First-principles data

monoclinic La4Cr4O11 (Pm, #6)
functional: r²SCAN+U
cell volume per atom: 12 Å3/atom

CoRhBi (I-4m2)
functional: vdW-DF-cx
cell volume per atom: 18 Å3/atom

tetragonal Ni2PtF6 (P4_2/mnm, #136)
functional: r²SCAN+U
cell volume per atom: 12 Å3/atom

MgSc2S4 (C2/m)
functional: DFT-r2SCAN
cell volume per atom: 19 Å3/atom
measured: MgSc2S4 (Fd-3m): volume = 21.43 Å³/atom (diffraction)

monoclinic MgMo2O7 (P2_1/c, #14)
functional: DFT-r2SCAN
cell volume per atom: 16 Å3/atom
measured: volume = 15.68 Å³/atom (diffraction)

Cu3NiO5 (P-1)
functional: r²SCAN+U
cell volume per atom: 11 Å3/atom

MnCoAl (P-3m1)
functional: DFT-r2SCAN
cell volume per atom: 12 Å3/atom

BaPt5In2 (Cmc21)
functional: DFT-r2SCAN
cell volume per atom: 21 Å3/atom